DFT results

## hexagonal Se6 Ta1 Te2 W3 (space group P6̄m2), neutral Te monovacancy, 36-atom supercell, elemental reference states
rVV10 results
formation enthalpy: 2.08 eV

## (101̄1) hexagonal Ba1 Fe2 H6 surface (space group P6/mmm), 6.2 Å thick film
r²SCAN+rVV10 results
remark: doubtful: it includes the strain energy of another functional's geometry
γ_surf: 0.77 J m-2

## Sr2CaAg6 (space group P6/mmm), (10-10) surface, 7.1 Å film
SCAN+rVV10 results
remark: doubtful: it includes the strain energy of another functional's geometry
γ_surf: 0.88 J m-2

## FeZn (space group P4/mmm), (101) surface, 10.5 Å film
GGA-PBEsol results
γ_surf: 1.90 J m-2

## (112̄0) rhombohedral Cu3 Ni2 Ru2 surface (space group R3m), 3.9 Å thick film
r2SCAN meta-GGA results
remark: doubtful
maximum spin magnetic moment on a single atom: 1.761 Bohr magnetons

## cubic Ba2 Co1 O6 U1 (space group Fm3̄m)
optB86b-vdW+U+SOC results
remark: doubtful
density of states within about 0.4 eV of the Fermi energy: 0.409 states/eV per atom

## (010) orthorhombic Fe4 Mn1 Ni1 surface (space group Amm2), 4.2 Å thick film
r2SCAN meta-GGA results
net spin moment: 2.74 μ_B/atom

## monoclinic Bi4 Sb2 Se9 (space group C2/m)
HSE06+D3 results
calculated bandgap energy: 0.86 eV

## (100) monoclinic La2 Mg3 Pd2 surface (space group C2/m), 4.8 Å thick film
rev-vdW-DF2 results
density of states within about 0.2 eV of the Fermi energy: 0.955 states/eV per atom

## TaW4 (space group I4/m), neutral W vacancy, 25-atom cell, Ta-rich
r2SCAN meta-GGA results
formation enthalpy: 4.25 eV

## tetragonal Mg1 Pd4 Si3 Sr2 (space group P4̄m2), Si-site Ge (4-fold site), 1 out of 12
r2SCAN meta-GGA results
substitution energy E_sub: -0.13 eV

## orthorhombic Pb3 S4 Se1 Sn2 (space group Imm2), neutral Pb interstitial, 30 atoms per supercell
HISS results
calculated largest energy gap near the Fermi level: 0.356 eV
calculated E_LUMO − E_HOMO: 0.356 eV

## (110) tetragonal Al5 Ni4 Ru1 surface (space group P4/mmm), 4.1 Å thick film
GAM results
remark: doubtful: it includes the strain energy of another functional's geometry
γ_surf: 2.33 J m-2

## (110) tetragonal Mo1 Sb1 Ti2 surface (space group P4/mmm), 12.0 Å thick film
r2SCAN meta-GGA results
γ_surf: 1.34 J m-2

## triclinic Nb3 O10 V1 (space group P1)
HSE06 hybrid DFT results
formation energy from the elements: -2.69 eV per atom

## Zr4AgZn (space group P4/mmm), (110) surface, 9.2 Å film
HISS+SOC results
work function φ: 4.16 eV

## Na2MnP2O7 (space group P-1), Mg substituting for Na (5-fold site), 1 in 8
r2SCAN meta-GGA results
calculated largest energy gap near the Fermi level: 2.463 eV
calculated E_LUMO − E_HOMO: 0.234 eV

## In8Al (space group I4/mmm), (100) surface, 20.3 Å film
HSE06 hybrid DFT results
work function φ: 3.91 eV

## S2 Si1, (010) slab, ca. 12 Å thick
WC results
electron affinity (EA): 4.07 eV

## D03 Fe₃Ga (space group Fm3̄m), Fe-site Sc (next to 8 Fe), 1 out of 24
MS1 results
remark: doubtful: the cells may be in different spin or electronic states, so their differences needn't come from the stated change
density of states within about 0.4 eV of the Fermi energy: 0.736 states/eV per atom
spin polarisation near the Fermi level: -42.77 %

## VCo3 (space group Pm-3m)
GGA-PBEsol results
V/N: 10.4 Å³/atom
observed: VCo3 (P6/mmm): volume = 11.21 Å³/atom (diffraction)

## trigonal As1 Cu1 Li2 (space group P3̄m1), Li-site Cd, 1 out of 36
GAM results
remark: doubtful: it includes the strain energy of another functional's geometry
substitution energy E_sub: 1.53 eV

## (110) cubic B1 Nb1 O4 surface (space group F4̄3m), 13.4 Å thick film
GGA-PBEsol results
IP: 6.47 eV

## tetragonal Co2 Ir1 Ni1 (space group I4̄m2), neutral Ni monovacancy, 32 atoms per supercell
r2SCAN meta-GGA results
density of states within about 0.4 eV of the Fermi energy: 0.790 states/eV per atom
spin polarisation near the Fermi level: -46.91 %
total spin magnetic moment of the cell: 44.88 Bohr magnetons
maximum spin magnetic moment on a single atom: 2.143 Bohr magnetons